{"formula": "RhAl", "sg": "No. 221", "xc": "r2SCAN", "formation energy from the elements [eV per atom]": -1.16, "measured": "formation enthalpy -212.7 kJ/mol (powder, direct synthesis calorimetry)"}